Calculated properties

HSE gives BaLi2P2 (I4/mmm, No. 139) a theoretical energy gap of 0.79 eV.
r²SCAN gives Na2TiSe3 (Imm2) (on the lattice of Ag2TiSe3) (remark: without LO-TO splitting) an ω_max(Γ) of 397 1/cm.
HSE predicts that C3Mo2Ta (P-6m2, No. 187) has a density of states N(E) averaged over approximately E_F ± 0.4 eV of 0.294 states/eV per atom.
HSE gives AsAuKRb (Ama2, No. 40) a theoretical energy gap of 1.66 eV.
r²SCAN gives Cr4TiV (F-43m, No. 216) (lattice parameters set to TiTaCr4 values) an average nearest-neighbor distance of 2.562 Å and an avg. NN distance at the V site (16 neighbors) of 2.874 Å.
HSE predicts that Ca2IrN2Rh (Pmmm, No. 47) (remark: without LO-TO splitting) has an ω_max(Γ) of 912 1/cm.
GGA-PBEsol predicts that CNV2 (P3m1, No. 156) (lattice parameters set to Ta2CN values) has a total magnetic moment per atom of 0.33 μB per atom.
GGA-PBEsol predicts that LiNbS3 (R3c) (remark: without LO-TO splitting) has an ω_max(Γ) of 446 1/cm.
r²SCAN predicts that BiSbO4 (Cm) has a volume per atom of 15.0 Å3/atom. In the lab, BiSbO4 (C2/c) shows a volume of 12.86 Å³/atom (293 K, diffraction).
r²SCAN predicts that NaLaSSe (R3m) has a volume per atom of 27.0 Å3/atom.
EAM (force field) gives B11 TiAg (P4/nmm) (+2.4% uniaxial strain along [110], other dimensions held) an energy difference ΔE with respect to the unstrained lattice of 3.413 meV/atom and an applied uniaxial stress (σ > 0 for tension) of 2.473 GPa.
r²SCAN predicts that CoCu8 (I4/mmm, No. 139) (remark: without LO-TO splitting) has an ω_max(Γ) of 241 1/cm.